DFT (r2SCAN) gives monoclinic BiLaO4 [C2/c] (at T = 300 K) an a-axis phonon thermal conductivity κph of 5.4 W/(m·K), a LTC along the b-axis of 3.7 W/(m·K) and a κL along c of 4.8 W/(m·K).

r2SCAN+rVV10 predicts that orthorhombic MnOSe [Pnma] (at T = 300 K) has an a-axis phonon thermal conductivity κph of 40 W/(m·K), a LTC along the b-axis of 47 W/(m·K) and a κL along c of 3.0 W/(m·K).

DFT (r2SCAN) predicts that monoclinic neodymium orthotantalate [C2/c] (at T = 600 K) has a κph of 2.5 W/(m·K), a lattice thermal conductivity κ_pure of isotopically pure material of 2.5 W/(m·K), a phonon thermal conductivity κph in grains of size 100 nm of 2.1 W/(m·K), a thermal diffusivity due to phonons of 0.85 mm²/s, a constant-volume heat capacity of 2.89 MJ/(m³ K) and a specific-heat-weighted anharmonic phonon linewidth in percent of frequency of 5.4.

DFT (r2SCAN) gives rhombohedral K2GeI6O18 [R-3] (at T = 300 K) a κph of 1.6 W/(m·K), a lattice thermal conductivity κ_pure of isotopically pure material of 1.6 W/(m·K), a phonon thermal conductivity κph in grains of size 100 nm of 1.3 W/(m·K), a thermal diffusivity due to phonons of 0.75 mm²/s, a constant-volume heat capacity of 2.12 MJ/(m³ K) and a specific-heat-weighted anharmonic phonon linewidth in percent of frequency of 2.6.

r2SCAN+U gives rhombohedral PtMnF6 [R-3] (at T = 300 K) a κph of 6.4 W/(m·K), a lattice thermal conductivity κ_pure of isotopically pure material of 6.4 W/(m·K), a phonon thermal conductivity κph in grains of size 100 nm of 4.9 W/(m·K), a thermal diffusivity due to phonons of 2.5 mm²/s, a constant-volume heat capacity of 2.60 MJ/(m³ K) and a specific-heat-weighted anharmonic phonon linewidth in percent of frequency of 3.0.

r2SCAN+rVV10 predicts that orthorhombic SnAu2BaS4 [I222] (at T = 600 K) has a κph of 0.62 W/(m·K), a lattice thermal conductivity κ_pure of isotopically pure material of 0.62 W/(m·K), a phonon thermal conductivity κph in grains of size 100 nm of 0.54 W/(m·K), a thermal diffusivity due to phonons of 0.39 mm²/s, a constant-volume heat capacity of 1.56 MJ/(m³ K) and a specific-heat-weighted anharmonic phonon linewidth in percent of frequency of 7.4.

DFT (r2SCAN) predicts that tetragonal RuGaBiO6 [P42nm] (at T = 600 K) has a κph of 4.9 W/(m·K), a lattice thermal conductivity κ_pure of isotopically pure material of 4.9 W/(m·K), a phonon thermal conductivity κph in grains of size 100 nm of 3.7 W/(m·K), a thermal diffusivity due to phonons of 1.5 mm²/s, a constant-volume heat capacity of 3.33 MJ/(m³ K) and a specific-heat-weighted anharmonic phonon linewidth in percent of frequency of 3.4.

DFT (r2SCAN) predicts that orthorhombic CaBaSi [Pnma] (at T = 600 K) has an a-axis phonon thermal conductivity κph of 0.91 W/(m·K), a LTC along the b-axis of 1.1 W/(m·K) and a κL along c of 0.98 W/(m·K).

DFT (r2SCAN) gives HoWB4 [Pbam] (at 300 K) a κph of 39 W/(m·K), a lattice thermal conductivity κ_pure of isotopically pure material of 41 W/(m·K), a phonon thermal conductivity κph in grains of size 100 nm of 13 W/(m·K), a thermal diffusivity due to phonons of 15 mm²/s, a constant-volume heat capacity of 2.60 MJ/(m³ K) and a specific-heat-weighted anharmonic phonon linewidth in percent of frequency of 0.34.

r2SCAN+rVV10 gives ZrSe2S [P21/m] (at 600 K) a κph of 1.3 W/(m·K), a lattice thermal conductivity κ_pure of isotopically pure material of 1.3 W/(m·K), a phonon thermal conductivity κph in grains of size 100 nm of 1.2 W/(m·K), a thermal diffusivity due to phonons of 0.73 mm²/s, a constant-volume heat capacity of 1.79 MJ/(m³ K) and a specific-heat-weighted anharmonic phonon linewidth in percent of frequency of 7.5.

r2SCAN+U gives monoclinic W2SrO6 [C2/m] (at T = 300 K) a κph of 4.7 W/(m·K), a lattice thermal conductivity κ_pure of isotopically pure material of 4.7 W/(m·K), a phonon thermal conductivity κph in grains of size 100 nm of 3.5 W/(m·K), a thermal diffusivity due to phonons of 2.1 mm²/s, a constant-volume heat capacity of 2.19 MJ/(m³ K) and a specific-heat-weighted anharmonic phonon linewidth in percent of frequency of 2.1.

DFT (r2SCAN) predicts that scheelite ytterbium(III) phosphate (at T = 600 K) has an a-axis phonon thermal conductivity κph of 3.8 W/(m·K), a LTC along the b-axis of 3.8 W/(m·K) and a κL along c of 2.6 W/(m·K).

r2SCAN+U gives murdochite-type MnMg6O8 (at T = 600 K) a κph of 8.1 W/(m·K), a lattice thermal conductivity κ_pure of isotopically pure material of 8.2 W/(m·K), a phonon thermal conductivity κph in grains of size 100 nm of 6.2 W/(m·K), a thermal diffusivity due to phonons of 2.1 mm²/s, a constant-volume heat capacity of 3.89 MJ/(m³ K) and a specific-heat-weighted anharmonic phonon linewidth in percent of frequency of 2.2.

DFT (r2SCAN) gives rhombohedral CuSiAsS [R3m] (at T = 300 K) a κph of 15 W/(m·K), a lattice thermal conductivity κ_pure of isotopically pure material of 15 W/(m·K), a phonon thermal conductivity κph in grains of size 100 nm of 6.5 W/(m·K), a thermal diffusivity due to phonons of 7.7 mm²/s, a constant-volume heat capacity of 1.92 MJ/(m³ K) and a specific-heat-weighted anharmonic phonon linewidth in percent of frequency of 1.3.

DFT (r2SCAN) predicts that primitive-mixed CuAu copper zinc tin sulphide (at T = 300 K) has a κph of 10 W/(m·K), a lattice thermal conductivity κ_pure of isotopically pure material of 10 W/(m·K), a phonon thermal conductivity κph in grains of size 100 nm of 4.2 W/(m·K), a thermal diffusivity due to phonons of 5.2 mm²/s, a constant-volume heat capacity of 1.91 MJ/(m³ K) and a specific-heat-weighted anharmonic phonon linewidth in percent of frequency of 2.0. In the lab, Cu2ZnSnS4 (I-4) shows a thermal conductivity of 5.1 W/(m K) (single crystal, 295 K, 3-omega method).

DFT (r2SCAN) gives rhombohedral zinc fluosilicate [R-3] (at T = 600 K) an a-axis phonon thermal conductivity κph of 2.3 W/(m·K), a LTC along the b-axis of 2.3 W/(m·K) and a κL along c of 3.1 W/(m·K).